Calculated properties

| crystal | symmetry | system | functional | remark | result | observed |
|---|---|---|---|---|---|---|
| Al$_2$MgSe$_4$ | I$\bar{4}$ | - | DD-RSH-CAM | - | calculated widest gap near the Fermi level 4.326 eV; calculated gap between filled and empty levels 4.326 eV | - |
| Pt$_4$Ni$_2$CoFe | I4/mmm | - | r2SCAN | - | volume 13.4 Å³/atom | - |
| Sr3Au2Sn2Pb2 | Cm | - | HSE06 | - | calculated band gap 0.00 eV | - |
| Cu$_3$ScY$_2$ | P4/mmm | (101) slab, 6.4 Å film | r2SCAN | - | surface energy 1.48 J/m2 | - |
| Ir5In3 | Cmmm | Zn substituting for In (next to 2 In and 10 Ir), 8.33% Zn | r2SCAN | - | lattice constant a 7.428 Å; lattice constant b 8.347 Å; lattice constant c 4.120 Å; mean distance from the doped site to its 12 nearest neighbours 2.774 Å; change in volume per atom -1.000 % | - |
| BaMnRuP2 | I-4m2 | (100) surface, 7.8 Å film | PBEsol | - | magnetic moment 0.49 μB/atom | - |
| Ba$_2$CN$_2$BrI | Cm | neutral C antisite on the Br site, 28-atom cell, from the pure elements | SevenNet-l3i5+D3(BJ) (machine-learned potential) | - | formation energy 8.54 eV | - |
| NaNiO2 | Pmmn | - | r2SCAN | - | volume 9.7 Å³/atom | NaNiO2 (C2/m): volume = 9.98 Å³/atom (diffraction) |
| ScZr2Zn3 | P4/mmm | - | r2SCAN+rVV10 | - | density of states within about 0.4 eV of the Fermi level 0.686 states/eV per atom | - |
| Al2PSb | I-42d | (110) surface, 8.2 Å film | PBEsol | - | surface energy 0.76 J/m2 | - |
| Pd13In3 | Amm2 | neutral Pd vacancy (site 5 of 7), 32-atom cell, Pd-rich | HSE06 | doubtful: it includes the strain energy of another functional's geometry | formation energy 1.36 eV | - |
| A15 SnV$_3$ | - | - | LDA | - | density of states within about 0.4 eV of the Fermi level 1.418 states/eV per atom | - |
| FeYGe | I4/mmm | - | PBEsol | - | transverse speed of sound in a polycrystal 2.974 km/s; elastic Debye temperature 376.2 K | - |
| Zn$_5$FeSc$_6$ | Immm | (001) slab, 6.9 Å film | r2SCAN | - | density of states within about 0.2 eV of the Fermi level 0.750 states/eV per atom | - |
| Ga$_2$Mn$_2$Se$_5$ | P$\bar{3}$m1 | - | MS0 | not the ground state; doubtful: it includes the strain energy of another functional's geometry | formation energy -0.63 eV/atom | - |
| SrSbAsO$_6$ | P312 | - | PBEsol+D3(BJ) | doubtful: it includes the strain energy of another functional's geometry | formation energy -1.99 eV/atom | - |
| AuRa$_2$O$_3$ | Immm | - | r2SCAN+SOC | - | density of states within about 0.2 eV of the Fermi level 0.072 states/eV per atom | - |
| ZnHgCd$_3$S$_5$ | P1 | - | r2SCAN | - | lattice constant a 4.073 Å; lattice constant b 5.796 Å; lattice constant c 10.85 Å | - |
| Cu$_2$PdPt$_8$ | C2/m | - | v2-sregTM | - | density of states within about 0.4 eV of the Fermi level 1.151 states/eV per atom | - |
| AgSbSeS$_2$ | Cm | - | PET-OMat-S (machine-learned potential) | - | bulk modulus 29 GPa | - |
| Mo$_6$Ta$_6$S$_{11}$NSe$_{12}$ | - | 2D slab | mBEEF | doubtful | work function 6.14 eV | - |
| NbAsSe | Immm | - | PBEsol | - | volume 18.4 Å³/atom | - |
| GaAgMg$_2$Ba | I4mm | neutral Ba vacancy, 25-atom cell, from the pure elements | WC | doubtful: it includes the strain energy of another functional's geometry | formation energy 3.32 eV | - |
| MoAl5 | P6322 | Mn substituting for Mo, 12.5% Mn | r2SCAN+rVV10 | - | density of states within about 0.4 eV of the Fermi level 0.208 states/eV per atom | - |